{"formula": "Ba", "sg": "Im-3m", "measured": "C44 9.5 GPa (single crystal)", "xc": "optB88-vdW", "elastic constant C33 [GPa]": 13.1, "elastic constant C44 [GPa]": 10.9, "elastic constant C66 [GPa]": 10.9}
{"formula": "Ca3Al2Si3O12", "sg": "Ia-3d, #230", "measured": "C44 105 GPa (295 K, Brillouin scattering)", "xc": "BLYP", "elastic constant C33 [GPa]": 277, "elastic constant C44 [GPa]": 92.8, "elastic constant C66 [GPa]": 92.8}
{"formula": "MnP-type cobalt monophosphide", "xc": "revTPSS", "elastic constant C33 [GPa]": 363, "elastic constant C44 [GPa]": 126, "elastic constant C66 [GPa]": 140}
{"formula": "cubic mercuric telluride", "sg": "F-43m, #216", "measured": "C44 20.4 GPa (single crystal, 290 K)", "xc": "revPBE", "elastic constant C33 [GPa]": 39.5, "elastic constant C44 [GPa]": 18.4, "elastic constant C66 [GPa]": 18.4}
{"formula": "clinopyroxene LiCrGe2O6", "sg": "P21/c, #14", "xc": "HSE06", "elastic constant C33 [GPa]": 170, "elastic constant C44 [GPa]": 65.3, "elastic constant C66 [GPa]": 73.9}
{"formula": "filled skutterudite CeOs4P12", "xc": "r2SCAN+D4", "elastic constant C33 [GPa]": 375, "elastic constant C44 [GPa]": 131, "elastic constant C66 [GPa]": 131}
{"formula": "nickel(II) orthosilicate spinel", "measured": "C44 106 GPa (single crystal, 293 K, Brillouin spectroscopy)", "xc": "B3LYP", "elastic constant C33 [GPa]": 344, "elastic constant C44 [GPa]": 108, "elastic constant C66 [GPa]": 108}
{"formula": "CaPtO3", "sg": "Cmcm", "xc": "rev-vdW-DF2", "elastic constant C33 [GPa]": 312, "elastic constant C44 [GPa]": 67.9, "elastic constant C66 [GPa]": 87.0}
{"formula": "BaV2O6·H2O", "sg": "P212121", "xc": "PBE", "elastic constant C33 [GPa]": 23.0, "elastic constant C44 [GPa]": 10.4, "elastic constant C66 [GPa]": 22.4}
{"formula": "TbPO4", "sg": "I41/amd", "xc": "optB86b-vdW", "elastic constant C33 [GPa]": 362, "elastic constant C44 [GPa]": 71.7, "elastic constant C66 [GPa]": 15.2}
{"formula": "Y3Ga5O12 garnet", "measured": "C44 95.5 GPa (garnet, single crystal, 300 K)", "xc": "revPBE", "elastic constant C33 [GPa]": 236, "elastic constant C44 [GPa]": 82.6, "elastic constant C66 [GPa]": 82.6}
{"formula": "boron suboxide", "sg": "R-3m, #166", "xc": "PBEsol", "elastic constant C33 [GPa]": 464, "elastic constant C44 [GPa]": 177, "elastic constant C66 [GPa]": 230}
{"formula": "crednerite CuMnO2", "xc": "rev-vdW-DF2", "elastic constant C33 [GPa]": 370, "elastic constant C44 [GPa]": 28.9, "elastic constant C66 [GPa]": 39.4}
{"formula": "hcp hafnium", "measured": "C33 197 GPa (hcp, single crystal), C44 55.7 GPa, C66 52 GPa (hcp, single crystal, 298 K, contains 4.1 mass% Zr)", "xc": "HSE06", "elastic constant C33 [GPa]": 214, "elastic constant C44 [GPa]": 74.4, "elastic constant C66 [GPa]": 68.0}
{"formula": "delafossite palladium cobaltate", "sg": "R-3m, #166", "xc": "B3LYP", "elastic constant C33 [GPa]": 586, "elastic constant C44 [GPa]": 68.3, "elastic constant C66 [GPa]": 106}
{"formula": "manganese tetraboride", "sg": "P21/c, #14", "xc": "r2SCAN0", "elastic constant C33 [GPa]": 563, "elastic constant C44 [GPa]": 268, "elastic constant C66 [GPa]": 281}
{"formula": "cubic tricobalt tetroxide", "xc": "HSEsol", "elastic constant C33 [GPa]": 348, "elastic constant C44 [GPa]": 124, "elastic constant C66 [GPa]": 124}
{"formula": "chalcopyrite CuGaS2", "sg": "I-42d", "xc": "HSE06", "elastic constant C33 [GPa]": 113, "elastic constant C44 [GPa]": 51.8, "elastic constant C66 [GPa]": 51.7}
{"formula": "cubic potassium niobium oxide", "measured": "C44 90 GPa (cubic perovskite)", "xc": "rev-vdW-DF2", "elastic constant C33 [GPa]": 404, "elastic constant C44 [GPa]": 94.6, "elastic constant C66 [GPa]": 94.6}
{"formula": "NdScO3", "sg": "Pnma", "xc": "PBE0", "elastic constant C33 [GPa]": 300, "elastic constant C44 [GPa]": 91.3, "elastic constant C66 [GPa]": 109}
{"formula": "spinel iron(II) chromite", "measured": "C44 116.7 GPa (chromite, single crystal, 298 K)", "xc": "r2SCAN0", "elastic constant C33 [GPa]": 270, "elastic constant C44 [GPa]": 97.1, "elastic constant C66 [GPa]": 97.1}
{"formula": "rock-salt NaCl", "sg": "Fm-3m", "measured": "C44 13.31 GPa (4.2 K), C66 12.8 GPa (single crystal)", "xc": "vdW-DF3-opt2", "elastic constant C33 [GPa]": 60.6, "elastic constant C44 [GPa]": 12.9, "elastic constant C66 [GPa]": 12.9}
{"formula": "skutterudite rhodium triantimonide", "xc": "OFR2", "elastic constant C33 [GPa]": 198, "elastic constant C44 [GPa]": 51.3, "elastic constant C66 [GPa]": 51.3}
{"formula": "bütschliite K2Ca(CO3)2", "xc": "LDA", "elastic constant C33 [GPa]": 62.8, "elastic constant C44 [GPa]": 13.3, "elastic constant C66 [GPa]": 47.1}
{"formula": "rock-salt lithium bromide", "measured": "C44 19.1 GPa (rock salt, single crystal)", "xc": "AM05", "elastic constant C33 [GPa]": 44.0, "elastic constant C44 [GPa]": 18.9, "elastic constant C66 [GPa]": 18.9}
{"formula": "AlO(OH)", "sg": "Pmn21", "xc": "LDA", "elastic constant C33 [GPa]": 414, "elastic constant C44 [GPa]": 202, "elastic constant C66 [GPa]": 144}
{"formula": "BaZnF4", "sg": "Cmc21", "xc": "B3LYP", "elastic constant C33 [GPa]": 80.1, "elastic constant C44 [GPa]": 17.5, "elastic constant C66 [GPa]": 26.6}
{"formula": "monticellite (CaMgSiO4)", "sg": "Pnma", "xc": "BEEF-vdW", "elastic constant C33 [GPa]": 207, "elastic constant C44 [GPa]": 57.2, "elastic constant C66 [GPa]": 48.5}
{"formula": "thulium orthophosphate", "sg": "I41/amd, #141", "measured": "C44 67 GPa (zircon, earlier measurement), C66 16 GPa (zircon, earlier measurement)", "xc": "B3LYP", "elastic constant C33 [GPa]": 386, "elastic constant C44 [GPa]": 82.2, "elastic constant C66 [GPa]": 24.4}
{"formula": "ErVO4", "sg": "I41/amd", "measured": "C33 313 GPa (Brillouin scattering), C44 50.1 GPa (Brillouin scattering), C66 17.7 GPa (Brillouin scattering)", "xc": "BLYP", "elastic constant C33 [GPa]": 286, "elastic constant C44 [GPa]": 44.5, "elastic constant C66 [GPa]": 22.3}
{"formula": "hcp Cd", "sg": "P63/mmc", "measured": "C33 50.85 GPa (hcp, single crystal, 300 K, adiabatic), C44 18.5 GPa (hexagonal, single crystal, 293 K, isothermal), C66 37.6 GPa (hcp, 293 K)", "xc": "r2SCAN", "elastic constant C33 [GPa]": 38.3, "elastic constant C44 [GPa]": 15.9, "elastic constant C66 [GPa]": 39.9}
{"formula": "hexagonal cadmium selenide", "measured": "C33 84.3 GPa (hexagonal, single crystal, 298 K), C44 13.2 GPa (at room temperature, on a single crystal), C66 14.41 GPa (single crystal, 298 K)", "xc": "revTPSS", "elastic constant C33 [GPa]": 73.2, "elastic constant C44 [GPa]": 11.8, "elastic constant C66 [GPa]": 12.9}